DFT results

PET-OMat-S (machine-learned potential) predicts that Ni<sub>2</sub>Pt<sub>2</sub>Ru<sub>3</sub>IrSi<sub>8</sub> (space group Cm, #8) has an E<sub>f</sub> of -0.51 eV atom⁻¹.
LDA gives the (11-20) surface of wurtzite MgS (space group P63mc) (14.1 Å film) a theoretical min. direct gap of 3.179 eV.
HSE06 predicts that NaLi3Ca4Tl4Sn4 (space group P-43m) has an E<sub>f</sub> of -0.41 eV atom⁻¹.
r2SCAN+rVV10 gives v<sub>Te</sub><sup>×</sup> (site 2 of 3) in a sheet of Sb<sub>4</sub>SeTe<sub>5</sub> (20-atom host supercell, chemical potentials taken from the elemental phases) (remark: doubtful: it includes the strain energy of another functional's geometry) an E<sub>form</sub> of 1.39 eV.
HSE06 predicts that In<sub>Nb</sub> in fergusonite NbGdO<sub>4</sub> (sublattice concentration 1/4) has a theoretical maximum bandgap in the neighbourhood of the Fermi energy of 3.322 eV, a theoretical HOMO-LUMO energy gap ΔE<sub>HL</sub> of 1.765 eV, a cell spin magnetic moment of 26 μ_B and a maximum site-projected spin moment of 6.949 μ_B. Experimentally, undoped NbGdO4 (monoclinic fergusonite, C2/c) has a band gap of 4.93 eV (powder, UV-vis diffuse reflectance).
LDA gives Pd substituting for Ag in CaAg2O4 (space group I41/a) (1 in 8) a theoretical HOMO-LUMO energy gap ΔE<sub>HL</sub> of 0.080 eV.
DD-r2SCANH gives v<sub>Zn</sub><sup>×</sup> (next to 3 S and 1 Te) in Zn<sub>3</sub>S<sub>2</sub>Te (space group Imm2, #44) (simulation box of 30 atoms) (remark: doubtful) a cell spin magnetic moment of 0.000 μ_B.
HSE06 predicts that a (10-10) surface slab of Pt (roughly 10 angstroms thick) has a DOS near E<sub>F</sub> (about ±0.2 eV) of 0.962 states/eV per atom.
HSE06 predicts that V substituting for Re in SrReO3 (space group C2/m) (1 in 6) has a theoretical maximum bandgap in the neighbourhood of the Fermi energy of 1.532 eV, a theoretical HOMO-LUMO energy gap ΔE<sub>HL</sub> of 1.532 eV, a cell spin magnetic moment of 2 μ_B and a maximum site-projected spin moment of 0.625 μ_B.
r2SCAN gives Ne<sub>i</sub><sup>×</sup> in Y<sub>8</sub>SiAs<sub>4</sub>S<sub>3</sub> (space group R-3m, #166) (32-atom host supercell, chemical potentials taken from the elemental phases) an E<sub>form</sub> of 2.72 eV.
HSE06 predicts that v<sub>As</sub><sup>×</sup> (site 1 of 2) in Nb<sub>5</sub>TaAs<sub>2</sub>P<sub>4</sub> (space group Cm, #8) (36-atom host supercell, chemical potentials taken from the elemental phases) (remark: doubtful: it includes the strain energy of another functional's geometry) has an E<sub>form</sub> of 4.35 eV.
HSE06 predicts that RuBaP(100) surface (space group P4/nmm, #129) (film thickness 4.0 Å) (remark: doubtful) has a DOS near E<sub>F</sub> (about ±0.2 eV) of 0.801 states/eV per atom.
r2SCAN gives Nb<sub>Ta</sub> in AlRu<sub>4</sub>TaTi<sub>2</sub> (space group R3m, #160) (sublattice concentration 1/4) a cell parameter a of 4.342 Å, a c of 21.32 Å, an average distance from the dopant site to its 8 nearest neighbors of 2.665 Å and a per-atom volume change ΔV/V<sub>0</sub> of 0.015 %.
HSE06 predicts that Pd<sub>4</sub>Si (space group Fdd2, #43) has a DOS near E<sub>F</sub> (about ±0.4 eV) of 0.316 states/eV per atom.
HSE06 predicts that NaCsTe(100) surface (space group P4/nmm, #129) (film thickness 13.1 Å) has a theoretical bandgap of 2.46 eV.
r2SCAN-L gives Se<sub>P</sub> in Pd<sub>2</sub>BaPSb (space group Fmmm, #69) (sublattice concentration 1/6) a DOS near E<sub>F</sub> (about ±0.4 eV) of 0.421 states/eV per atom.